Computed values

PBE+D3(BJ) gives a 2D slab of Sb2SeTe2 (space group #6) (3 ML) (remark: doubtful) an ionisation energy of 4.9 eV.
DFT-PBEsol gives ordered Sn0.25Si0.75 (11-20) (space group #160) (H-terminated 6.1 Å slab) an ionisation energy of 4.8 eV.
HSE06@PBE predicts that a 2D slab of Mo3S5Se (space group #8) (2 ML) (remark: doubtful) has an ionisation energy of 5.7 eV.
vdW-DF-cx predicts that the (11-20) surface of HgZnSeTe (space group P3m1) (8.6 Å film) has an ionisation energy of 5.5 eV.
HSE06@PBE gives thortveitite-type indium pyrosilicate (110) (d_slab = 15.6 Å) an ionisation energy of 8.7 eV.
DFT (LDA) gives a 2D slab of alpha-stannous selenide (3 ML) an ionisation energy of 4.6 eV. As measured, SnSe (orthorhombic (GeS-type, Pnma)) has an ionisation energy of 4.92 eV ((100) face, XPS secondary cut-off).
DFT-PBE gives a 2D slab of titanium disulphide (TiS2) an ionisation energy of 5.7 eV.
PBEsol+D3(BJ) predicts that the (100) surface of zinc metasilicate (ZnSiO3) (space group #12) (d_slab = 17.6 Å) has an ionisation energy of 6.3 eV.
revPBE+D3(BJ) predicts that GaAl2PAs2 (010) (space group #44) (d_slab = 6.0 Å) has an ionisation energy of 5.2 eV.
PBE+D3(BJ) predicts that a 2D slab of CdTeMoO6 (space group #113) (1-layer-thick film) has an ionisation energy of 8.1 eV.
DFT-PBE predicts that CuPt-ordered Al0.5Ga0.5As (11-20) (space group #160) (d_slab = 10.2 Å) has an ionisation energy of 5.1 eV.
DFT-PBE gives beta-NaFeO2-type zinc germanium dinitride (010) (d_slab = 6.5 Å) an ionisation energy of 6.0 eV.
r2SCAN+rVV10 gives a sheet of Y2GeI2 (space group R-3m) (2 layers) an ionisation energy of 4.7 eV.
PBE+D3 gives rutile germanium(IV) oxide (100) (d_slab = 8.9 Å) an ionisation energy of 8.4 eV.
DFT-PBEsol gives the (100) surface of lithium aluminum tetrabromide (LiAlBr4) (space group #65) (d_slab = 16.8 Å) an ionisation energy of 6.2 eV.
DFT-PBEsol gives a sheet of HfSn3Se3S5 an ionisation energy of 6.2 eV.
DFT-r2SCAN gives alpha-germanium(II) telluride (11-20) (d_slab = 8.5 Å) an ionisation energy of 4.9 eV.
rev-vdW-DF2 predicts that a 2D slab of ordered MoS0.25Se1.75 (space group #8) (1-layer-thick film) (remark: doubtful) has an ionisation energy of 5.5 eV.
HSE06@PBE predicts that a (110) film of AlN (about 11 Å thick, with Ga for the outermost Al) has an ionisation energy of 6.9 eV.
DFT-PBEsol predicts that Si2CGe (11-20) (space group #160) (d_slab = 3.5 Å) has an ionisation energy of 5.0 eV.
DFT-PBEsol gives the (11-20) surface of calcium nitride bromide (Ca2NBr) (space group #166) (d_slab = 5.5 Å) an ionisation energy of 2.9 eV.
rev-vdW-DF2 predicts that ordered InTe0.5S0.5 (100) (space group #31) (d_slab = 6.3 Å) has an ionisation energy of 5.1 eV.
optB86b-vdW gives orthorhombic caesium lead bromide (010) (space group #62) (d_slab = 9.1 Å) an ionisation energy of 6.0 eV. Measurements on CsPbBr3 (orthorhombic perovskite, Pnma) find an ionisation energy of 5.3 eV (polycrystalline film, measured in air, photoelectron spectroscopy in air).
HSE06@PBE gives a 2D slab of α-plumbous oxide (space group #129) (1-layer-thick film) an ionisation energy of 5.4 eV.
DFT-r2SCAN gives the (100) surface of Ga3PAsSb (space group Imm2) (10.1 Å film) an ionisation energy of 4.8 eV.
DFT-HSE06 predicts that a sheet of TiSn2S3Se3 (space group R3) (3 layers) (remark: doubtful) has an ionisation energy of 6.6 eV.
PBE+D3 predicts that ordered Ga0.5Al0.5P (110) (space group #26) (d_slab = 10.0 Å) has an ionisation energy of 5.5 eV.
MS2 predicts that a 2D slab of GeTiO3 (space group #148) (2 ML) has an ionisation energy of 5.6 eV.
DFT-PBEsol predicts that the (0001) surface of beta-Sn3N4 (space group P63/m) (3.4 Å film) has an ionisation energy of 6.1 eV. In the lab, Sn3N4 (Fd-3m) shows an ionisation energy of 5.9 eV (film).
MS2 predicts that ordered AlAs0.5Sb0.5 (11-20) (space group #156) (d_slab = 10.4 Å) has an ionisation energy of 5.2 eV.
HSE06@PBE predicts that BaAg2SnS4 (001) (space group #23) (d_slab = 8.3 Å) has an ionisation energy of 6.0 eV.
DFT-PBEsol predicts that CuPt-type In0.5Al0.5P (11-20) (d_slab = 6.0 Å) has an ionisation energy of 5.5 eV.